DFT results

In the lab, undoped Pb3O4 (P42/mbc) shows a band gap of 2.1 eV (powder, optical). We ran DFT-LDA on the point defect Cd_Pb (site 2 of 2) in orthorhombic Pb3O4 (Pbam) (1/12 substitution) and found that its calculated largest Eg near the Fermi energy is 1.154 eV and its calculated E_LUMO − E_HOMO is 1.154 eV.
When orthorhombic ordered InP0.4Sb0.6 (Immm) is calculated with r²SCAN+SOC (remark: doubtful: it includes the strain energy of another functional's geometry), the ΔEf is -0.04 eV per atom.
We ran r²SCAN on tetragonal ordered GaAs0.8Sb0.2 (I-4) and found that its mean atomic volume is 23.9 Å³/atom.
We ran r²SCAN on cubic CdFrCl3 (Pm-3m) and found that its cell length a is 5.285 Å.